{"formula": "SiTeS", "sg": "P2_1/c, monoclinic", "xc": "r2SCAN meta-GGA", "clamped-ion permittivity ε∞ computed with the r2SCAN functional": 6.23}
{"formula": "Zn2La2O5", "sg": "Pnma, orthorhombic", "case": "(100) slab", "xc": "r2SCAN meta-GGA", "ionization potential (IP) [eV]": 5.0}
{"formula": "VSbO4", "sg": "I41md", "case": "(101) surface", "xc": "r2SCAN meta-GGA", "surface energy σ [J/m2]": 0.8}
{"formula": "Ba6CaHfB6O18", "sg": "R-3, rhombohedral", "case": "O self-interstitial (O_i)", "xc": "r2SCAN meta-GGA", "binding energy (BE) of one additional O atom [eV]": -1.08, "relaxation volume of one O interstitial [Å3]": 14.0, "change in total magnetic moment of the cell on adding one O atom [μ_B]": 0.00}
{"formula": "Ti5Si3", "sg": "I4/mcm, tetragonal", "xc": "r2SCAN meta-GGA", "G [GPa]": 82, "Young's modulus E [GPa]": 209, "measured": "Ti5Si3 (P63/mcm): shear modulus = 96 GPa (single crystal, Hill average of elastic constants measured by resonance), Young's modulus = 235 GPa (polycrystal, nanoindentation at 50 mN)"}
{"formula": "Ir2La4Br", "sg": "R-3m, rhombohedral", "xc": "r2SCAN+rVV10", "compression modulus [GPa]": 37}
{"formula": "TaInO4", "sg": "Pbcn, orthorhombic", "xc": "r2SCAN meta-GGA", "formation energy per atom [eV per atom]": -2.5}
{"formula": "CdCu2SiTe3Se", "sg": "Cm, monoclinic", "case": "(11-2) slab", "xc": "r2SCAN+rVV10", "surface energy σ [J/m2]": 0.5}
{"formula": "ZrAsTe", "sg": "Immm, orthorhombic", "case": "pair: As Te", "xc": "PET-MAD, in a cluster expansion on structures that the potential relaxed and DFT didn't", "remark": "or higher", "temperature of complete disorder from a cluster expansion fitted to a machine-learned potential [K]": 4000}
{"formula": "Al14Mg3O24", "sg": "Cm, monoclinic", "xc": "derived from HSE06, and from the study of self-trapping (r2SCAN, with the carrier's self-interaction removed), with any spin-orbit correction", "calculated band gap (including any spin-orbit correction) minus the self-trapped hole level depth [eV]": 3.85}
{"formula": "Co2Fe", "sg": "I4/mmm, tetragonal", "case": "(103) slab, slab: large", "xc": "r2SCAN meta-GGA", "ΔE_H2O* (r2SCAN) [eV]": -0.50, "ΔE_NH3* (r2SCAN) [eV]": -0.84, "r2SCAN adsorption energy difference (H2O minus NH3) [eV]": 0.338}
{"formula": "Mo2NbTi2", "sg": "R-3m, rhombohedral", "xc": "r2SCAN meta-GGA", "formation energy per atom [eV per atom]": -0.1}